Computed values

- KNaGa3 in I4/mmm: r2SCAN cell volume per atom 25.4 Å³/atom
- Ge2Sc2Se2Te3 in Cm: PET-MAD-S 1.6 (machine-learned potential) cell volume per atom 27.2 Å³/atom
- SnSi in I-4m2: MACE-MPA-0 (machine-learned potential) cell volume per atom 21.7 Å³/atom
- GaB5Sb6 in Cm: MACE-MPA-0 (machine-learned potential) cell volume per atom 20.2 Å³/atom
- Nb2WVO8 in Cmm2: SevenNet-l3i5 (machine-learned potential) (remark: not the ground state; doubtful: it relaxed to a cell whose proportions differ from the given one's by over 8%) cell volume per atom 12.2 Å³/atom
- HfZrPt2Se8 in C2/m: optB88-vdW cell volume per atom 24.0 Å³/atom
- MoSe2 in P21/m: SevenNet-0+D3(BJ) (machine-learned potential) (remark: doubtful) cell volume per atom 20.1 Å³/atom
- alpha-MoB2: PBEsol cell volume per atom 8.6 Å³/atom [experimental value: volume = 8.14 Å³/atom (diffraction)]
- Al4BAs5 in Imm2: PBEsol cell volume per atom 20.9 Å³/atom
- AuCu2Sn in Cmcm: PBEsol cell volume per atom 15.4 Å³/atom
- Al2CS in R3m: MACE-MPA-0 (machine-learned potential) cell volume per atom 15.6 Å³/atom
- In3Al2AsSb4 in Cm: LDA cell volume per atom 30.1 Å³/atom